First-principles data

## SrP$_{6}$ (space group Pm-3m, No. 221)
PET-OMat-S (machine-learned potential) results
cell volume per atom: 28.4 Å³ per atom

## SrPd$_{4}$O$_{8}$ (space group R-3m, No. 166)
r2SCAN results
cell volume per atom: 15.1 Å³ per atom

## PuCo$_{3}$C (space group Pm-3m, No. 221)
PBEsol results
lowest zone-center optical phonon frequency (negative if imaginary): -38.58 1/cm

## MgScSi$_{6}$ (space group P4/mmm, No. 123), lattice parameters set to MgScGa$_{6}$ values
HSE06 results
electronic density of states near the Fermi level (within about 0.2 eV): 0.296 states/eV per atom

## BeCd$_{2}$Te$_{3}$ (space group Cmc2$_{1}$, No. 36), lattice parameters set to BeHg$_{2}$Te$_{3}$ values
HSE06 results
calculated E$_{g}$ (direct): 2.229 eV
median photon energy of the optical transitions: 5.159 eV

## 1T-niobium disulphide (space group P-3m1, No. 164), uniaxial strain ε = -1.2% along [1-100]
rev-vdW-DF2 results
electronic density of states near the Fermi level (within about 0.2 eV): 0.549 states/eV per atom
average Fermi velocity: 4.761 10⁵ m/s
strain energy per atom: 1.358 meV per atom
uniaxial stress σ (positive in tension): -1.906 GPa

## SrMg$_{2}$NiF$_{8}$ (space group P2/m, No. 10), two-up, one-down spin sequence
M05 results
net magnetic moment μ: 0.06 μB/atom

## Mn$_{2}$CoMg (space group F-43m, No. 216), lattice parameters set to Mn$_{2}$CoAl values
HSE06 results
remark: doubtful
net magnetic moment μ: 0.25 μB/atom

## InGaSTe (space group Ima2, No. 46), at 4.5 GPa
r2SCAN results
cell volume per atom: 24.3 Å³ per atom

## VNb$_{2}$CN$_{2}$ (space group P-3m1, No. 164)
MACE-MPA-0 (machine-learned potential) results
lowest zone-center optical phonon frequency (negative if imaginary): 87.77 1/cm

## YVOSe$_{2}$ (space group C2/m, No. 12), alternating spin-up and spin-down (001) planes
PBEsol results
volumetric mass density: 6.050 g/cm³
mean NN distance: 2.304 Å

## HgZnSeTe (space group Pmn21)
r2SCAN results
formation energy from the elements: -0.44 eV/atom

## BaSrAu$_{2}$S$_{2}$F$_{2}$ (space group P4mm, No. 99)
r2SCAN results
formation energy from the elements: -2.10 eV/atom

## NaBaAgHfS$_{4}$ (space group I-4, No. 82)
PBEsol results
bulk modulus: 45 GPa

## ScTe (space group P63/mmc), +1.5% biaxial strain in the (10-10) plane, other dimensions held
r2SCAN results
electronic density of states near the Fermi level (within about 0.2 eV): 0.633 states/eV per atom
strain energy per atom: 5.399 meV per atom
mean in-plane stress σ$_{∥}$ (positive = tensile): 2.193 GPa

## UCoSn$_{5}$ (space group P4/mmm, No. 123)
r2SCAN results
net magnetic moment μ: 0.51 μB/atom

## Sr2CuNiO3Se (space group P4/nmm)
vdW-DF-C09 results
remark: doubtful: it includes the strain energy of another functional's geometry
formation energy from the elements: -1.86 eV/atom

## CoNiAgAl$_{3}$ (space group I4/mmm, No. 139), I4/mmm-ordered, unlike-pair fraction 80%
LDA results
remark: doubtful: it includes the strain energy of another functional's geometry
formation energy from the elements: -0.49 eV/atom

## C$_{16}$H$_{4}$Br$_{4}$N$_{4}$ (space group P-1, No. 2)
HSE06+D3 results
volumetric mass density: 2.385 g/cm³
mean NN distance: 1.338 Å
unit-cell parameter a: 6.039 Å
cell parameter along the b axis: 6.091 Å
c lattice constant: 11.35 Å
average distance from the Br site to its first coordination shell: 1.872 Å

## CrIn2TeO8 (space group Cmmm, No. 65)
r2SCAN results
unit-cell parameter a: 6.580 Å
cell parameter along the b axis: 6.863 Å
c lattice constant: 6.251 Å
volumetric mass density: 6.321 g/cm³
mean NN distance: 1.937 Å

## YCuSi (space group P6$_{3}$/mmc, No. 194)
rev-vdW-DF2 results
cell volume per atom: 18.5 Å³ per atom
lab value: volume = 18.49 Å³/atom (diffraction)

## Pb$_{4}$H$_{6}$Cl$_{10}$Si$_{4}$ (space group P-1, No. 2), at 3 GPa
HSE06+D3 results
calculated energy band gap: 2.74 eV

## Sn$_{4}$Pb (space group P-3m1, No. 164)
r2SCAN-L results
cell volume per atom: 28.5 Å³ per atom

## RuNiAg$_{5}$Al (space group Pmm2, No. 25)
PBEsol results
net magnetic moment μ: 0.10 μB/atom